Task: estimate the HSE result for NiSiP2 (P-4m2, #115) (under biaxial strain of -0.5% in the (001) plane).
Answer: theoretical VBM–CBM gap 0.00 eV

Q: What does rev-vdW-DF2 give for InGaS3 (R3m)?
A: The theoretical VBM–CBM gap is 0.18 eV.
Measurements on InGaS3 (P61) find a band gap of 2.73 eV (imaging spectroscopic ellipsometry).

Q: What does r²SCAN give for Pb4GeSe2Te3 (I4mm, #107)?
A: The theoretical VBM–CBM gap is 0.99 eV.

Task: estimate the GGA-PBEsol result for Cu4ZnCdAl2Te8 (Amm2, #38) (+1% biaxial (001) strain at constant perpendicular cell length).
Answer: theoretical VBM–CBM gap 0.00 eV

Q: What does HSE give for CuGa2PSe2 (I-4m2, #119)?
A: The theoretical VBM–CBM gap is 1.33 eV.

Q: What does DFT-LDA give for Mg5S3Se2 (Immm, #71)?
A: The theoretical VBM–CBM gap is 1.60 eV.

Q: What does rMS-RPBEl give for CaAu5Si2 (calcium gold silicide) (Immm, #71) (+0.5% axial strain in the [010] direction)?
A: The theoretical VBM–CBM gap is 0.00 eV.

Task: estimate the r2SCAN+D3(BJ) result for TlInCl6 (thallium indium chloride) (C2, #5) (under biaxial strain of -1.2% in the (001) plane).
Answer: theoretical VBM–CBM gap 2.87 eV

Task: estimate the HSEsol+SOC result for Ba5Ga5Sn intermetallic (P-6m2, #187) (under biaxial strain of +3.6% in the (0001) plane).
Answer: theoretical VBM–CBM gap 0.00 eV

Q: What does HSE give for AgZnTe2 (I-42d) (+3% uniaxial strain along [110])?
A: The theoretical VBM–CBM gap is 0.00 eV.

Q: What does r2SCAN+rVV10 give for Hf2VSe3Te3 (P3m1, #156) (same cell size and shape as Hf2TaSe3Te3)?
A: The theoretical VBM–CBM gap is 0.00 eV.

Task: estimate the WC result for Fe8Au intermetallic (Immm, #71) (non-spin-polarized).
Answer: theoretical VBM–CBM gap 0.00 eV

Q: What does r2SCAN+D3(BJ) give for C15H7Cl2N4O2 (P2_1/c, #14) (at a pressure of 0.5 GPa)?
A: The theoretical VBM–CBM gap is 0.34 eV.

Q: What does HSE give for Cu3PS4 (copper thiophosphate) (I-42m, #121)?
A: The theoretical VBM–CBM gap is 2.22 eV.

Task: estimate the rVV10 result for VMnSe5 (P21/m).
Answer: theoretical VBM–CBM gap 0.00 eV

Q: What does TM give for C14H8Fe2N6O4S4 (P-1, #2) (at a pressure of 8 GPa)?
A: The theoretical VBM–CBM gap is 0.99 eV.